Computed values

With r²SCAN, we obtain for hexagonal Y2ScOs3 [P63/mmc] (spin-unpolarized) a calculated band gap of 0.00 eV.

With optB86b-vdW, we obtain for trigonal GeAs4Te7 [P3m1] a calculated band gap of 0.00 eV.

Calculations on monoclinic lithium orthoantimonate (Li3SbO4) [C2/m] with HSE06 yield a calculated band gap of 4.55 eV.

Calculations on monoclinic CsRb2(BF4)F2 [Cm] with r²SCAN yield a calculated band gap of 5.77 eV.

With DD-r2SCANH with spin-orbit coupling, we obtain for KLaO2 [R-3m] a calculated band gap of 6.44 eV.

Calculations on orthorhombic lead metatantalate (PbTa2O6) [Cmm2] with r²SCAN yield a calculated band gap of 2.81 eV.

With HSE06, we obtain for tetragonal sodium perrhenate (NaReO4) [I41/amd] a calculated band gap of 5.61 eV.

With DD-r2SCANH with spin-orbit coupling, we obtain for trigonal SrPa2O6 [P-31m] a calculated band gap of 6.05 eV.

Calculations on wurtzite-stannite Ag2HgGeS4 with HSE06 yield a calculated band gap of 1.35 eV.

Calculations on tetragonal Tl2HgTiSe4 [I-42m] with evGW0 yield a calculated band gap of 1.74 eV.

Calculations on rhombohedral CaAc2GeO6 [R-3] with HSE06 yield a calculated band gap of 6.04 eV.

With HSE06, we obtain for hexagonal Li4CaAs2 [P63/mmc] a calculated band gap of 1.31 eV.

Calculations on tetragonal Sr2GeP4 [I-42d] with G0W0 with spin-orbit coupling yield a calculated band gap of 1.46 eV.

Calculations on triclinic TaI3Br2 [P-1] with r2SCAN+rVV10 yield a calculated band gap of 1.44 eV.

Calculations on monoclinic SrFe2O4 [P2/c] with r2SCAN+U yield a calculated band gap of 1.85 eV.

With r²SCAN, we obtain for tetragonal KNiF2 [P4/mmm] a calculated band gap of 1.35 eV.

With HSE06, we obtain for monoclinic K2AgF6 [C2/m] a calculated band gap of 2.27 eV.

With r²SCAN, we obtain for cubic Be4TeO7 [F-43m] a calculated band gap of 2.39 eV.

Calculations on rhombohedral Mn2NbMoO6 [R3] with r2SCAN+U yield a calculated band gap of 2.51 eV.

With HSE06, we obtain for tetragonal potassium lanthanum fluoride (KLaF4) [I41/amd] a calculated band gap of 9.33 eV.

Calculations on orthorhombic Na2CuBP2 [Ibam] with HSE06 yield a calculated band gap of 1.12 eV.

Calculations on orthorhombic silver(II) fluoride (AgF2) [Cmce] with HSE06 yield a calculated band gap of 2.65 eV. Experiment gives AgF2 (alpha-AgF2, Pbca) a band gap of 2.2 eV (ceramic, spectroscopic ellipsometry).

With HSE06, we obtain for triclinic Na5CoO4F2 [P-1] a calculated band gap of 2.71 eV.

Calculations on spinel LiV2O4 with r2SCAN+U yield a calculated band gap of 0.00 eV.